Ga2O5Sn2 (#66); r2SCAN+rVV10; crystal density 5.53 g/cm^3; E_hull (compound itself excluded from the hull) 107 meV per atom; cohesive energy (E_coh) 4.76 eV/atom
CMg2N4Ti (#12); r2SCAN+rVV10; E_form -0.96 eV/atom
HfCuIn (F-43m); DFT-PBEsol; crystal density 10.34 g/cm^3; E_hull (compound itself excluded from the hull) 61 meV per atom; density of states at the Fermi energy 0.12 per eV per atom
Be7H20Mg3 (#4); r2SCANh; E_form -0.14 eV/atom
Nb2SbTi3 (#150); DFT-r2SCAN; E_form -0.29 eV/atom
Cl5Mn2NSr2 (#113); r2SCAN+U+rVV10; maximum atomic magnetic moment μ_max 3.76 Bohr magnetons; net magnetization 0.00 T; lowest energy among non-FM spin configurations, referenced to FM -269 meV per magnetic atom
chalcopyrite BeN2Si (#122); DFT-HSE06; calculated Eg^dir 4.87 eV
LaAu2InO4 (P-1); DFT-r2SCAN; E_hull (compound itself excluded from the hull) 85 meV per atom; density of states at the Fermi energy 0.06 per eV per atom
Ag2CrS8V3 (#160); r2SCAN+rVV10; E_form -0.88 eV/atom
FeV (1 1 1) surface (#140); DFT-PBEsol; surface energy σ 2.68 J/m^2
NbO3Y (#62); DFT-r2SCAN; calculated VBM–CBM gap 1.66 eV
AlBi2CoO6 (#146); r2SCAN+rVV10; E_form -1.81 eV/atom
Al2NiO5 (#12); r2SCAN+U; average volume per atom 9.7 Å³/atom
Mn4P4Rb2Sr (#38); DFT-HSE06; calculated Eg^dir 1.07 eV
In3S4Sb (#31); r2SCAN+rVV10; total magnetic moment per atom 0.00 μ_B/atom
aragonite CCaO3; DFT-r2SCAN; average volume per atom 11.4 Å³/atom [experimental value: volume = 11.35 Å³/atom (diffraction)]
FTa (#221); DFT-r2SCAN; total magnetic moment per atom 0.00 μ_B/atom
Ag4Bi2Mg (#15); r2SCAN+rVV10; total magnetic moment per atom 0.00 μ_B/atom
Al3IrMo (#221); DFT-r2SCAN; crystal density 8.18 g/cm^3; E_hull (compound itself excluded from the hull) 150 meV per atom; cohesive energy (E_coh) 5.21 eV/atom; density of states at the Fermi energy 0.59 per eV per atom
Ni3PdPt2 (#123); DFT-r2SCAN; G 91 GPa; Young's modulus E 239 GPa
CCo2Cr3Si (1 1 0) surface (#227); DFT-r2SCAN; surface energy σ 2.67 J/m^2
Fe2Rh (#139); DFT-r2SCAN; G 92 GPa; Young's modulus E 239 GPa
FeNi2O6Sb (10-17) surface (#146); r2SCAN+U (remark: may be polar); surface energy σ 1.50 J/m^2
AlCuHg3O5 (#2); r2SCAN+rVV10; E_form -1.18 eV/atom
Se5Te (#5); HSE06, with r2SCAN's spin-orbit correction; calculated cell absorber Eg 1.30 eV
Fe2Mg8O11 (#21); DFT-HSE06; calculated Eg^dir 3.50 eV
MgTiNi2 (Fm-3m), (110) surface, no spin; DFT-r2SCAN; surface energy σ 1.65 J/m^2
BaMn3Se4 (#152); DFT-r2SCAN; maximum atomic magnetic moment μ_max 4.23 Bohr magnetons; net magnetization 0.00 T; lowest energy among non-FM spin configurations, referenced to FM -154 meV per magnetic atom
F6K2NaTi (#71); r2SCAN+U; average volume per atom 14.6 Å³/atom
Co3(AsO4)2 (P-1); r2SCAN+U; bulk modulus K 79 GPa
Ba2La2MgIr2O12 (R-3), (0001) surface; DFT-r2SCAN; ionization potential 4.03 eV
BiH2LiO4 (#14); DFT-HSE06; calculated Eg^dir 2.31 eV; bandgap calculated with spin–orbit coupling (SOC) 2.28 eV